Calculated properties

- orthorhombic NbSeBr (Imm2): r2SCAN+rVV10 density 5.88 g/cm³, cohesive energy 4.75 eV/atom
- RuVO5 (Imma): r2SCAN+U net moment 0.00 μB per atom
- hexagonal NdFeNi3B (P6/mmm): r²SCAN (remark: 4f moments left out) net moment 0.00 μB per atom
- tetragonal Tl3PbF5 (P4/nmm): HSE06 calculated band gap 3.48 eV
- orthorhombic YCo4Ga (Cmmm): r²SCAN net moment 0.00 μB per atom [experimental value: YCo4Ga (alloy, P6/mmm): saturation moment per atom = 0.7167 μB (4 K, magnetisation to 9 T)]
- monoclinic selenium disulfide (C2): r²SCAN density 2.82 g/cm³, energy above competing phases 50 meV/atom, cohesive energy 2.76 eV/atom
- Li2YBiI6 (P21/m): r2SCAN+D4 density 4.88 g/cm³, energy above competing phases 49 meV/atom
- monoclinic iron(II) oxide (C2/m): r2SCANh net moment 0.28 μB per atom
- G-phase Ti6Co16Si7: r²SCAN calculated band gap 0.00 eV
- triclinic N2S7O5 (P1): r2SCAN+D4 energy of formation -0.27 eV per atom
- Bi2PdO4 (I4mm): r2SCAN+rVV10 volume 15.6 Å³ per atom [experimental value: Bi2PdO4 (I4cm): volume = 15.69 Å³/atom (diffraction)]
- KCoI4 (P4/nbm): r2SCAN+rVV10 volume 40.1 Å³ per atom
- monoclinic BeMn(OH)4 (P21): GGA-PBE net moment 0.00 μB per atom
- monoclinic Cs5Cd2Tl10 (C2/m): GGA-PBEsol volume 38.1 Å³ per atom
- CsCl-type cesium fluoride: GGA-PBE volume 25.4 Å³ per atom [experimental value: CsF (Fm-3m): volume = 27.11 Å³/atom (diffraction)]
- monoclinic NaTiBr4 (P21/c): r2SCAN+rVV10 energy of formation -1.51 eV per atom